DFT results

Calculations on SiMoN2 (#194) with DFT-PBE (remark: doubtful: it includes the strain energy of another functional's geometry) yield an E_form of 0.0 eV atom⁻¹.
Calculations on Tl2AlGaSe2Te2 (R3m) (1 + 1 superlattice) with TPSS (remark: doubtful: it includes the strain energy of another functional's geometry) yield an E_form of -0.2 eV atom⁻¹.
Calculations on Pb4GeCSn2 (#115) (superlattice with 2/2 periodicity) with DFT (LDA) (remark: doubtful: it relaxed to a cell whose proportions differ from the given one's by over 8%) yield an E_form of 0.7 eV atom⁻¹.
Calculations on ordered HfW0.5Mo0.5Si2 (#25) with DFT-PBE (remark: doubtful: it includes the strain energy of another functional's geometry) yield an E_form of -0.3 eV atom⁻¹.
Calculations on TaMoAs2 (#11) with DFT-PBEsol (remark: doubtful: it includes the strain energy of another functional's geometry) yield an E_form of -0.4 eV atom⁻¹.
With PET-OMat-S+D3(BJ) (machine-learned potential), we obtain for a freestanding sheet of WSSe an E_form of -0.6 eV atom⁻¹.
Calculations on Nb2Re (#69) with DFT-r2SCAN yield an E_form of -0.2 eV atom⁻¹.
With MS2, we obtain for KTlPb2I6 (#12) (superlattice with 2/2 periodicity) (remark: doubtful: it includes the strain energy of another functional's geometry) an E_form of -0.9 eV atom⁻¹.
Calculations on ZnHfO3 (#167) with MACE-MPA-0 (machine-learned potential) yield an E_form of -2.8 eV atom⁻¹.
Calculations on HfTiCN (#12) (superlattice with 1/1 periodicity) with DFT-PBE yield an E_form of -1.4 eV atom⁻¹.
Calculations on Zn2SSe (P3m1) with DFT (LDA) yield an E_form of -0.8 eV atom⁻¹.
Calculations on platinum diarsenide (#15) with DFT-PBEsol yield an E_form of -0.3 eV atom⁻¹. Experimentally, PtAs2 (Pa-3) has a formation enthalpy of -175.7 kJ/mol, or -0.6071 eV/atom (powder, 298 K, torsion effusion decomposition pressures).
Calculations on silver aluminum telluride (#156) with DFT-PBEsol yield an E_form of -0.2 eV atom⁻¹.
With DFT-PBEsol, we obtain for K2Cu2MnCdS4 (#115) (superlattice with 2/2 periodicity) an E_form of -0.7 eV atom⁻¹.
With DFT (LDA), we obtain for a freestanding sheet of GeBrI an E_form of -0.7 eV atom⁻¹.
With optB88-vdW, we obtain for ordered SnS0.5Se0.5 (#123) an E_form of -0.5 eV atom⁻¹.
Calculations on ZrWC (#156) with DFT-r2SCAN (remark: doubtful: it includes the strain energy of another functional's geometry) yield an E_form of -0.4 eV atom⁻¹.
Calculations on Fe2SbSe (#187) with MACE-MPA-0 (machine-learned potential) yield an E_form of 0.0 eV atom⁻¹.
Calculations on Nb2Mo2W2IrPt (P1) (2 + 2 superlattice) with DFT-r2SCAN yield an E_form of -0.2 eV atom⁻¹.
With PET-OMat-S (machine-learned potential), we obtain for Ta2TiWC2N2 (#156) (superlattice with 2/2 periodicity) an E_form of -0.6 eV atom⁻¹.
Calculations on Zr3CN (#148) with DFT-PBE yield an E_form of -1.2 eV atom⁻¹.
With DFT-PBEsol, we obtain for rocksalt hafnium nitride (#225) (remark: doubtful) an E_form of -1.9 eV atom⁻¹. In experiments on it, the formation enthalpy is -88.2 kcal/mol (B1, 298 K).
With PET-OMat-S (machine-learned potential), we obtain for CuRuRhNiAl4 (#6) (superlattice with 2/2 periodicity) an E_form of -0.7 eV atom⁻¹.
Calculations on Co2PdPtNi2 (#156) (superlattice with 1/1 periodicity) with PET-OMat-S (machine-learned potential) yield an E_form of 0.0 eV atom⁻¹.
Calculations on hexagonal lanthanum chloride (#176) with DFT-PBEsol yield an E_form of -2.5 eV atom⁻¹. Experiment gives it a formation enthalpy of -255.91 kcal/mol (298 K, solution calorimetry).
With WC, we obtain for tantalum diantimonide (#12) an E_form of -0.1 eV atom⁻¹.
With DFT-PBEsol, we obtain for TaNbTiCN2 (#6) (superlattice with 1/1 periodicity) an E_form of -1.0 eV atom⁻¹.
With DFT-PBE, we obtain for IrCo2Pt (#12) (remark: doubtful: it includes the strain energy of another functional's geometry) an E_form of 0.0 eV atom⁻¹.
Calculations on a freestanding sheet of tin disulfide with PET-OMAD-S+D3(BJ) (machine-learned potential) yield an E_form of -0.5 eV atom⁻¹.
Calculations on ordered Hf0.5Zr0.5Ge0.5Si0.5S (#25) (superlattice with 1/1 periodicity) with DFT-PBEsol yield an E_form of -1.3 eV atom⁻¹.
Calculations on FeCoB2 (#31) with DFT-PBE yield an E_form of -0.4 eV atom⁻¹.
Calculations on NiCu (#164) with DFT-PBEsol (remark: doubtful: it includes the strain energy of another functional's geometry) yield an E_form of 0.0 eV atom⁻¹.